Calculated properties

formula & symmetry & system & theory & remark & result & experiment \\
\hline
BaIrCuZn & R3m & - & PBEsol+SOC & - & theoretical electronic band gap 0.0 eV & - \\
YHfAu4 & P4/mmm & - & PBEsol & - & bulk modulus B_0 145 GPa & - \\
NiRh4 & C2/m, #12 & - & PET-OMat-S (machine-learned potential) & - & maximum zone-centre phonon frequency ω_max of the modelled cell 253.4 cm-1 & - \\
Sc6O & P-31m, #162 & - & PBEsol & - & mean atomic volume 20 Å3/atom & - \\
Al3CoIr2 & P4/mmm, #123 & - & optB88-vdW & - & total magnetic moment per atom 0.0 μ_B/atom & - \\
AlIn3P3As & Amm2, #38 & +2.4% (010) biaxial strain, out-of-plane dimension fixed & r2SCAN+D3(BJ)-ATM & - & theoretical direct band gap 1.028 eV & - \\
zinc metagermanate ilmenite & - & +2.4% (0001) biaxial strain & r²SCAN & - & mean atomic volume 10 Å3/atom & - \\
BaPdBiO6 & P312 & - & PBEsol & - & mean atomic volume 16 Å3/atom & - \\
Al2AgNiRu & I4mm, #107 & +1.5% (001) biaxial strain & optB86b-vdW & - & mean atomic volume 14 Å3/atom & - \\
Sn2Cu5 & P4/mmm, #123 & - & r²SCAN & - & mean atomic volume 16 Å3/atom & - \\
HfRuRhGa & F-43m & +4.5% biaxial strain in the (001) plane, other dimensions held & HSE06 & - & theoretical electronic band gap 0.0 eV & - \\
Ru3MoGe2 & P4/mmm, #123 & - & HSE06 & - & mean atomic volume 14 Å3/atom & - \\
lanthanum indate (LaInO3) & P63/mmc, #194 & - & SevenNet-0 (machine-learned potential) & - & mean atomic volume 16 Å3/atom & LaInO3 (Pnma): volume = 13.97 Å³/atom (295 K, diffraction) \\
ScYP2 & P4/mmm, #123 & - & LDA & - & mean atomic volume 20 Å3/atom & - \\
PdSrF6 & Fm-3m, #225 & +1% (001) biaxial strain & PET-MAD-S 1.6 (machine-learned potential) & - & mean atomic volume 20 Å3/atom & - \\
InCu2 & C2/c, #15 & - & PBEsol & - & near-Fermi-level density of states (DOS, window half-width ≈ 0.2 eV) 0.282 states/eV per atom & - \\
Li2NaP & R3m, #160 & - & LDA+SOC & doubtful & direction-averaged hole mass m_h (harmonic mean) 0.384 m_0 & - \\
Nb2Ni3Co & R-3m & - & r2SCAN-L & - & near-Fermi-level density of states (DOS, window half-width ≈ 0.2 eV) 1.611 states/eV per atom & - \\
CaLaAgCu & F-43m & - & HSEsol & - & near-Fermi-level density of states (DOS, window half-width ≈ 0.2 eV) 0.723 states/eV per atom; Fermi-surface average of v_F 4.694 10⁵ m/s & - \\
Ag5Sn & C2 & - & PBEsol & - & mean atomic volume 18 Å3/atom & - \\
Pt2Nb & Immm, #71 & +3% [010] uniaxial strain & rMS-RPBEl & - & near-Fermi-level density of states (DOS, window half-width ≈ 0.2 eV) 0.510 states/eV per atom; Fermi-surface average of v_F 6.539 10⁵ m/s; energy difference ΔE with respect to the unstrained lattice 10.20 meV per atom; applied uniaxial stress (σ > 0 for tension) 7.197 GPa & - \\
Ga5In3N8 & P3m1 & - & GFN1-xTB (tight binding) & - & mean atomic volume 14 Å3/atom & - \\
cubic perovskite lithium tantalate & - & - & HSE06 & - & theoretical electronic band gap 3.8 eV & LiTaO3 (R3c): band gap = 4.7 eV \\
ordered Mg0.5Zn0.5O & P-4m2, #115 & 15 GPa & HSE06 & - & theoretical direct band gap 4.032 eV & Mg0.5Zn0.5O (alloy, P63mc): band gap = 4.5 eV (film) \\